Computed values

[DFT (r2SCAN)] magnesium sulfate (No. 63): volume = 10.9 Å³ per atom; vs expt.: volume = 11.03 Å³/atom (300 K, diffraction)
[HSE06@PBE] Sr2HfZrO6 (No. 225): computed band gap = 5.37 eV
[r2SCAN0] 2H-aluminum phosphide: computed smallest direct gap = 4.214 eV; vs expt.: AlP (zincblende, F-43m): smallest direct gap = 3.63 eV (at zone centre, extrapolated to 0 K)
[revPBE] LiAg3 (No. 65) (remark: doubtful: it relaxed to a cell whose proportions differ from the given one's by over 8%): formation energy = -0.12 eV per atom